| Compound | Space group | Case | Method | Result | measured |
|---|---|---|---|---|---|
| YTlSSe | P$\bar{6}$m2 | - | optB88-vdW | heat of formation -1.62 eV/atom | - |
| B2 CoFe | Pm-3m | +2.4% biaxial strain in the (110) plane | MACE-MPA-0 (machine-learned potential) | average volume per atom 12.0 Å³ per atom | unstrained CoFe (Pm-3m): volume 11.66 Å³/atom (diffraction) |